PBE0 gives C6H4ClNO2 (space group P1) (at 2 GPa) a computed energy gap of 4.72 eV.
PET-OMat-S (machine-learned potential) predicts that Mn3N2 (space group I4/mmm, No. 139) (uniaxial strain ∥ [001]: +1.5%) (remark: not the ground state) has a mean atomic volume of 9.8 Å3/atom.
DFT (PBEsol) gives monoclinic Ga2S3 (under biaxial strain of +2.4% in the (001) plane) a mh* (harmonic average over directions) of 0.740 m0, an E_strain of 3.979 meV/atom and a mean in-plane stress σ∥ (positive = tensile) of 1.364 GPa.
DFT-LDA gives V5S4Se6 (space group P3m1) (-2.4% uniaxial strain along [1-100]) an electronic density of states near the Fermi level (within about 0.4 eV) of 0.650 states/eV per atom.
DFT (PBEsol) predicts that Fe4Ni3Mn (space group Pmmm) (remark: doubtful) has a softest optical mode frequency at q = 0 (negative if unstable) of 164.4 cm-1.
MS-PBEl gives Zr2PdAuGa2 (space group P3m1, No. 156) (P3m1 configuration, 25% heteroatomic pairs) an electronic density of states near the Fermi level (within about 0.4 eV) of 0.511 states/eV per atom.
r2SCAN meta-GGA gives TiAg (space group Pm-3m, No. 221) an enthalpy of formation of 0.11 eV/atom. When TiAg (P4/nmm) is measured, the formation enthalpy is -3.199 kJ/mol (powder, direct synthesis calorimetry).
DFT (PBEsol) predicts that Ge6SSe3Te2 (space group P3m1, No. 156) (under biaxial strain of +1% in the (0001) plane) has a mean atomic volume of 22.9 Å3/atom.
GFN1-xTB (tight binding) predicts that Al7P5Sb2 (space group R3m, No. 160) (remark: without LO-TO splitting) has a highest-frequency Γ mode without LO–TO splitting of 457 cm-1.
MACE-MPA-0 (machine-learned potential) predicts that Fe2Pt2Ni3 (space group Cmmm) has a softest optical mode frequency at q = 0 (negative if unstable) of -64.96 cm-1.
r2SCAN meta-GGA predicts that BaSrNi2Sn2 (space group Cm) (+0.75% biaxial strain in the (001) plane) has a lattice parameter a of 12.57 angstrom, a unit-cell parameter b of 4.451 angstrom, a lattice parameter c of 5.845 angstrom, a density of 5.997 g cm⁻³, an average nearest-neighbor distance of 2.668 angstrom and a smallest first-neighbour distance of barium of 2.979 angstrom.
HSE06 hybrid DFT gives ordered Mg0.5Cd0.5Te (space group Amm2, No. 38) a lattice parameter a of 4.655 angstrom, a unit-cell parameter b of 9.321 angstrom, a lattice parameter c of 12.99 angstrom, a density of 4.617 g cm⁻³, an average nearest-neighbor distance of 2.814 angstrom and a smallest first-neighbour distance of tellurium of 2.800 angstrom.
r2SCAN meta-GGA gives AmBr2 (space group P21/c, No. 14) (remark: doubtful) a mh* (harmonic average over directions) of 3.793 m0.
r²SCAN+D3(BJ) gives ZrTe2 (space group P63mc) a mean atomic volume of 31.5 Å3/atom.
DFT (PBEsol) gives Ti3GeN2 (space group P63/mmc, No. 194) (under biaxial strain of -1.5% in the (11-20) plane) a mean atomic volume of 11.2 Å3/atom.
r²SCAN+rVV10 gives C8H18N2Se4 (space group C2/m) (on the lattice of C8H18N2S4) a computed energy gap of 1.50 eV.
HSE06 hybrid DFT gives K2Pd2CoS4 (space group Fmmm) (spins alternating (010) planes) a magnetization M of 0.00 Bohr magnetons per atom.
DFT (PBEsol) gives RbNiO6I (space group P312, No. 149) a CBM effective mass of 2.85 m0.
PBEsol+SOC gives CeZnPO (space group R-3m, No. 166) (under biaxial strain of -0.75% in the (10-10) plane) a magnetization M of 0.24 Bohr magnetons per atom.
BLYP predicts that Zr3Fe2Au (space group P4/mmm) (remark: doubtful: it includes the strain energy of another functional's geometry) has an enthalpy of formation of -0.29 eV/atom.
PBEsol+DMFT gives Sr3CuTiO6 (space group C2/c) a largest persistent d-electron local moment in the paramagnet of 0.833 μB and a maximum equal-time d-shell moment of 0.935 μB.
PET-OMAD-S (machine-learned potential) predicts that HfTiSb (space group P-62m, No. 189) has an enthalpy of formation of -0.57 eV/atom.
r2SCAN meta-GGA gives Mn13Sn3 (space group Pm-3m, No. 221) (remark: doubtful: the cell isn't fully relaxed) a mean atomic volume of 14.7 Å3/atom.
r2SCAN meta-GGA gives MoP2 (space group C2/m) an electronic density of states near the Fermi level (within about 0.2 eV) of 0.221 states/eV per atom, a Voigt–Reuss–Hill shear modulus of 126.0 GPa, an E_VRH of 308.4 GPa, a Poisson's ratio (Hill) of 0.224, a longitudinal sound speed in the polycrystalline material of 7.700 km s⁻¹ and an aggregate shear-wave velocity VS of 4.595 km s⁻¹.
PET-OMat-S (machine-learned potential) predicts that Os3Pd4 (space group C2/m, No. 12) has a softest optical mode frequency at q = 0 (negative if unstable) of 63.02 cm-1.
MACE-MPA-0 (machine-learned potential) gives Ru3Al2Si (space group Cmmm, No. 65) an enthalpy of formation of -0.71 eV/atom.
MGGAC predicts that Pb2Hf2ZrO8 (space group C2/m, No. 12) has a mh* (harmonic average over directions) of 0.757 m0 and a median of the energy distribution of optical transitions of 7.626 eV.
SevenNet-0 (machine-learned potential) predicts that Co6Fe3Al2In (space group Immm, No. 71) (uniaxial strain ∥ [100]: -1.5%) has a mean atomic volume of 12.1 Å3/atom.
r²SCAN+D3(BJ) predicts that ordered Hf0.5Ti0.5Br3 (space group P-31m, No. 162) (under biaxial strain of +1.5% in the (11-20) plane) (remark: doubtful: the run may have ended in a false, metastable or unconverged electronic or spin state) has a magnetization M of 0.08 Bohr magnetons per atom.
DFT-LDA gives YTi2Co3 (space group P4/mmm, No. 123) (remark: doubtful: it includes the strain energy of another functional's geometry) an enthalpy of formation of -0.37 eV/atom.
RPA@r²SCAN gives Nb2Ni3 (space group I4/mmm, No. 139) an enthalpy of formation of -0.13 eV/atom.
r2SCAN meta-GGA gives Cd2SnSe3S (space group Cm, No. 8) (Cm configuration, 50% heteroatomic pairs) a mean atomic volume of 28.2 Å3/atom.